First-principles data

zinc-blende iron mononitride (F-43m, No. 216), +1.6% [110] uniaxial strain, lateral dimensions fixed by PET-OMat-S (machine-learned potential) (remark: without LO-TO splitting) → highest Γ-point phonon frequency 596 cm^-1
Ba2ZrTiO6 (Fm-3m), started as R3m by r2SCAN+rVV10 → calculated Eg 2.80 eV; vs measured: Ba2ZrTiO6 (alloy, Pm-3m): band gap 3.3 eV (diffuse reflectance)
orthorhombic PdCdGa4Bi4 (C222, No. 21), 4.5 GPa by BLYP → DOS near EF (about ±0.2 eV) 0.478 states/eV per atom
tetragonal PZT 50/50 (Pb2ZrTiO6) (P4mm, No. 99) by DFT (PBEsol) (remark: doubtful: it includes the strain energy of another functional's geometry) → enthalpy of formation -2.44 eV atom⁻¹
tetragonal CaLi2Si2 (I4/mmm, No. 139), 6 GPa by DFT (PBE) → volume per atom 17.4 A^3/atom
trigonal YScAl2O6 (P-3m1, No. 164), +1% equibiaxial strain in (10-10) by PET-OMat-S (machine-learned potential) → strain energy 2.016 meV atom⁻¹, average of the two in-plane principal stresses (tension taken as positive) 2.829 GPa
hexagonal hafnium (Hf) (P6/mmm, No. 191) by MACE-MPA-0 (machine-learned potential) → Debye temperature ΘD from the average sound velocity 264.7 K; vs measured: Hf (P63/mmc): Debye temperature 252 K (compiled low-temperature limit)
tetragonal Mn2FeNi (P4/mmm, No. 123), +1.5% equibiaxial strain in (100) by DFT (PBEsol) (remark: doubtful) → unit-cell edge length c 3.550 Å, volumetric mass density 8.965 g/cm^3, avg. NN distance rNN 2.420 Å, minimum first-shell coordination distance d_min of Mn 2.420 Å, longest Mn bond length in the first coordination shell 2.484 Å, relative change in the (100) interplanar spacing -1.534 %
trigonal Cu4InGa3O8 (P-3m1, No. 164), +3% equibiaxial strain in (0001) by DFT (PBE) → relative change in the (0001) interplanar spacing -1.386 %
hexagonal titanium disulfide (TiS2) (P63/mmc, No. 194) by DFT (LDA) (remark: doubtful) → DOS near EF (about ±0.2 eV) 0.344 states/eV per atom
orthorhombic ZrCoH2 (Cmmm, No. 65) by DFT (PBE) (remark: doubtful: it includes the strain energy of another functional's geometry) → enthalpy of formation -0.29 eV atom⁻¹
Sb2PAs (P213) by DFT (PBE) → calculated Eg 0.00 eV
tetragonal RbLaTi2O6 (P4/mmm, No. 123) by DFT (PBE) → enthalpy of formation -3.02 eV atom⁻¹
orthorhombic CoCu3 (Cmmm, No. 65) by SevenNet-0 (machine-learned potential) → shear modulus (VRH average) 45.44 GPa, E_VRH 123.6 GPa, Hill-averaged Poisson ratio 0.360, longitudinal wave velocity of the polycrystalline aggregate 4.831 km s⁻¹, transverse sound velocity vt of the polycrystalline aggregate 2.260 km s⁻¹, Debye temperature ΘD from the average sound velocity 334.2 K
BePtO3 (Cmcm), at 4 GPa by DFT (PBE) → volume per atom 11.7 A^3/atom
trigonal CdPbSSe (P3m1, No. 156) by PW91 → electron band mass 0.23 m_e